First-principles data

crystal; symmetry; case; observed; method; remark; result
AuAlS2; P3m1; -; -; AFQMC; -; cohesive energy of the solid 4.016 eV per atom
CrNb2CN2; Immm, no. 71; -; -; PBEsol+SOC; -; magnetic moment 0.0 μB/atom
tolovkite (IrSbS); P213; -; IrSbS (Pca21): volume 18.23 Å³/atom (diffraction); PBEsol; -; volume per atom 18 Å3/atom
lithium yttrium arsenide Li3YAs2; P-3m1, no. 164; -; -; PBE0; -; volume per atom 17 Å3/atom
InAl4Sb5; R3m; -; -; r2SCAN; -; "softest optical mode frequency at q = 0 (negative if unstable) 32.37 cm-1; lattice thermal conductivity at 300 K, averaged over x, y and z 21.85 W m-1 K-1; phonon thermal conductivity perpendicular to the c-axis at 300 K 26.61 W m-1 K-1; Tr(κ_L)/3 at 300 K with zero isotopic mass variance 22.40 W m-1 K-1"
HfMoSi2C4; P3m1, no. 156; -1% (0001) biaxial strain; -; HSE03; doubtful: the average over energy may be far from the value at the Fermi level itself, and can even change the other way; average DOS within approximately ±0.2 eV of the Fermi level 0.328 states/eV per atom
Ca2N2H; C2/c; -; -; HSE06; -; volume per atom 15 Å3/atom
IrAg2Cu3; P2/m; -; -; PBEsol; without LO-TO splitting; maximum zone-center phonon frequency (no LO-TO splitting) 238 cm-1
intermetallic Ta4Cr; R-3m, no. 166; -; -; HSE03; without LO-TO splitting; maximum zone-center phonon frequency (no LO-TO splitting) 252 cm-1
intermetallic Sc3RuAg2; P4/mmm, no. 123; -1% strain applied along the [001] axis; -; HSE06; -; softest optical mode frequency at q = 0 (negative if unstable) 78.14 cm-1
MoWSeS3; Cm; -; -; optB88-vdW; doubtful: it includes the strain energy of another functional's geometry; mixing energy relative to MoWSe4 and MoWS4 in the P-6m2 structure 2.073 meV/atom
intermetallic CuInBi; P63mc, no. 186; constrained to the AuInBi lattice; -; r2SCAN; -; softest optical mode frequency at q = 0 (negative if unstable) 14.37 cm-1
CdY2Ag; P4/mmm; -1.2% biaxial strain in the (001) plane; -; MACE-MPA-0 (machine-learned potential); -; "ΔE vs. the undeformed cell 1.547 meV/atom; mean in-plane stress (negative in compression) -0.802 GPa"
Mg2Sn2Se3Te; Cm; -3% biaxial strain in the (100) plane, other dimensions held; -; r2SCAN; without LO-TO splitting; maximum zone-center phonon frequency (no LO-TO splitting) 257 cm-1
K2LiOCl; P4/mmm, no. 123; -; -; PBEsol; -; K_0 31 GPa
tin carbide Sn2C; Fm-3m, no. 225; -; -; PBEsol; -; softest optical mode frequency at q = 0 (negative if unstable) -90.80 cm-1
hafnium zinc nitride Hf2ZnN; R-3m, no. 166; -1.2% (0001) biaxial strain; -; PBEsol; -; "average DOS within approximately ±0.2 eV of the Fermi level 0.445 states/eV per atom; ΔE vs. the undeformed cell 4.160 meV/atom; mean in-plane stress (negative in compression) -3.455 GPa"
WSTe; P-3m1, no. 164; +1.6% (0001) biaxial strain; -; r²SCAN+D3(BJ); -; computed lowest direct band-gap energy E_dir 1.409 eV
Na2CaPbBr6; R3; -; -; HSE06; -; softest optical mode frequency at q = 0 (negative if unstable) 46.83 cm-1
Nb2W2CN3; Pm, no. 6; -; -; r2SCAN; -; bulk resistivity at room temperature 19 μΩ-cm
BaSrCuO2Se; I4/mmm, no. 139; +1.5% (001) biaxial strain; -; r²SCAN+SOC; -; volume per atom 19 Å3/atom
Cs2TeO4 (caesium tellurate); I-42m, no. 121; -; -; LDA; -; static relative permittivity 5
ScO2; P-1; -; -; r2SCAN; -; "density 3.892 g/cm^3; mean nearest-neighbor separation 1.906 angstrom; unit-cell edge length a 3.483 angstrom; cell parameter along the b axis 5.236 angstrom; unit cell dimension c 6.076 angstrom; average distance from the Sc site to its first coordination shell 2.168 angstrom"
barium silver bismuth sulfide Ba2Ag5BiS6; C2/m, no. 12; -; -; r2SCAN; -; formation enthalpy -0.9 eV per atom
Li7Sb; P-6m2; -; -; HSE06; -; computed band gap 0.0 eV
MnTe2; P-3m1; -; MnTe2 (Pa-3): highest zone-centre phonon 183 cm⁻¹ (single crystal, polarised Raman scattering); rVV10; without LO-TO splitting; maximum zone-center phonon frequency (no LO-TO splitting) 219 cm-1
berndtite (stannic sulfide); P-3m1, no. 164; -; -; r²SCAN+D3(BJ); -; volume per atom 23 Å3/atom
strontium zinc cadmium fluoride SrZnCdF6; P312, no. 149; +1% (0001) biaxial strain; -; r2SCAN; -; "softest optical mode frequency at q = 0 (negative if unstable) 55.02 cm-1; average electronic part of the relative permittivity 2.206; directionally averaged long-wavelength refractive index 1.485; refractive index difference n_e − n_o -0.043"
V2SbS; R3m, no. 160; -; -; PBEsol; -; elastic Debye temperature θ_D 337.6 K
Ca4RuIrRh2N4; Fmmm; -; -; optB88-vdW; doubtful: it includes the strain energy of another functional's geometry; formation enthalpy -0.8 eV per atom
barium strontium sulfide Ba2SrS3; Immm, no. 71; -; -; PBEsol; -; formation enthalpy -2.1 eV per atom
zirconium nickel germanide Zr8Ni3Ge; P422, no. 89; -; -; PET-OMat-S (machine-learned potential); -; softest optical mode frequency at q = 0 (negative if unstable) 85.10 cm-1